DFT results

We ran OFR2 on AlYCO (P6_3mc) and found that its volume is 13.3 Å³ per atom.
We ran PET-OMat-S (machine-learned potential) on Ni3PdPt3Fe7 (P4mm) and found that its volume is 12.6 Å³ per atom.
We ran DFT-PBEsol on Pb4SnSe5 (R-3m) (+1.2% uniaxial strain along [1-100]) and found that its volume is 28.1 Å³ per atom.
When Sr6CSCl6 (P4/mmm) is calculated with DFT-PBEsol, the volume is 28.3 Å³ per atom.
We ran rev-vdW-DF2 on ZnTi2Br4 (C2/m) and found that its calculated band gap is 0.16 eV.
We ran sX-LDA on YB6 (Pm-3m) (+3% uniaxial strain along [111]) and found that its density of states within about 0.2 eV of the Fermi level is 0.109 states/eV per atom.
We ran hybrid DFT (HSE06) on RaAs2O6 (P-31m) and found that its lattice constant a is 4.904 Å, its lattice constant c is 6.029 Å, its density is 6.239 g/cm³, its mean distance to the nearest neighbour is 1.939 Å, its shortest distance from Ra to its first shell of neighbours is 2.747 Å and its longest distance from Ra to its first shell of neighbours is 2.747 Å.
We ran PET-OMat-S (machine-learned potential) on Pd2Au3NiIn3 (P-62m) (at 5 GPa) and found that its volume is 17.2 Å³ per atom.
We ran PBEsol+D3 on lithium hexafluorogermanate (Li2GeF6) (R3) and found that its volume is 10.7 Å³ per atom. Measurements on Li2GeF6 (P321) find a volume of 10.48 Å³/atom (diffraction).
We ran hybrid DFT (HSE06) on PdNiSrSi (P-6m2) (remark: doubtful: it includes the strain energy of another functional's geometry) and found that its energy relative to the R3m structure is -2.33 meV/atom.
We ran rVV10 on Al3Zr2 (Fdd2) and found that its density of states within about 0.2 eV of the Fermi level is 0.582 states/eV per atom.
We ran PBEsol+DMFT on TiFe4Ir (F-43m) (+2.4% uniaxial strain along [001], other dimensions held) and found that its largest lasting moment of a d shell in the paramagnet is 1.205 μB, its largest instantaneous moment of a d shell is 2.097 μB and its mass enhancement of the quasiparticles is 2.709.
We ran hybrid DFT (HSE06) on CoCu2Sr2O2Se2 (I4/mmm) and found that its calculated band gap is 0.00 eV.
We ran r2SCAN+D3(BJ) on C26H26S2 (P-1) (at 3 GPa) and found that its lowest optical phonon at the zone centre (negative if imaginary) is 77.05 cm⁻¹.
When Cd3Mg2STe4 (Cm) is calculated with DFT (r2SCAN) (remark: doubtful), the hole mass (harmonic mean over directions) is 0.361 m_e.
We ran DFT-PBEsol on Mg4Hg2SeTe5 (P3m1) (remark: doubtful: the gap is so narrow that the bands may be inverted) and found that its hole mass (harmonic mean over directions) is 0.086 m_e.
When Sn4Se3SC4N4F4 (Pm) (+1.5% biaxial strain in the (001) plane, other dimensions held) is calculated with r2SCAN+rVV10, the mean distance to the nearest neighbour is 1.705 Å, the shortest distance from F to its first shell of neighbours is 2.199 Å and the longest distance from F to its first shell of neighbours is 2.574 Å.
We ran DFT (r2SCAN) on Sn5SSe3Te (R3m) (at 4 GPa) and found that its volume is 25.8 Å³ per atom.
We ran DFT-PBEsol on Pb2Co2Ir2FeMn (P-4m2) and found that its volume is 15.0 Å³ per atom.
When Ag2SiSSe2 (Cmc2_1) is calculated with PET-OMAD-S (machine-learned potential), the shear modulus (Hill average) is 15.84 GPa, the Young's modulus (Hill average) is 43.26 GPa, the Poisson's ratio (Hill average) is 0.365, the longitudinal speed of sound in a polycrystal is 3.739 km/s, the transverse speed of sound in a polycrystal is 1.722 km/s and the elastic Debye temperature is 204.7 K.
When chi-Co3W (+1.6% biaxial strain in the (10-10) plane) is calculated with DFT (r2SCAN) (remark: doubtful), the volume is 11.6 Å³ per atom. Experiment gives unstrained Co3W (P63/mmc) a volume of 11.69 Å³/atom (diffraction).
We ran r2SCAN+rVV10 on NiPb2O3F (P4/nmm) and found that its calculated band gap is 0.00 eV.
When Zr2Hf3N4 (C2/m) (at 7.5 GPa) is calculated with DFT (r2SCAN), the volume is 12.7 Å³ per atom.
We ran DFT (r2SCAN) on Sc12AlSn3 (P4/mmm) and found that its density of states within about 0.4 eV of the Fermi level is 1.487 states/eV per atom.
When CrMgRbCsH6 (P3m1) (spins ferromagnetic) is calculated with DFT-PBEsol, the largest spin moment on one atom is 1.498 μB.
We ran DFT (r2SCAN) on AlGaN2 (P3m1) and found that its energy relative to the P-3m1 order is 2.936 meV/atom.
When Ir3Pt2Ni (C2/m) is calculated with r2SCAN+rVV10, the volume is 13.9 Å³ per atom.
We ran SevenNet-0 (machine-learned potential) on MgNb2C (R3m) and found that its lowest optical phonon at the zone centre (negative if imaginary) is 99.96 cm⁻¹.
When FeCrSr4O6 (C2/m) (+1.6% uniaxial strain along [001]) is calculated with DFT (LDA), the magnetic moment is 0.00 μB per atom.
We ran DFT-PBEsol on Pd4PtS (C2/m) and found that its density of states within about 0.2 eV of the Fermi level is 0.828 states/eV per atom.
When Fe3Mo5 (Cmmm) is calculated with MACE-MPA-0 (machine-learned potential), the volume is 14.2 Å³ per atom.
We ran DFT (r2SCAN) on Re6V5Si (Cmmm) and found that its density is 14.16 g/cm³, its mean distance to the nearest neighbour is 2.599 Å, its lattice constant a is 4.263 Å, its lattice constant b is 12.79 Å, its lattice constant c is 6.025 Å and its mean distance from the Re site to its 8 nearest neighbours is 2.610 Å.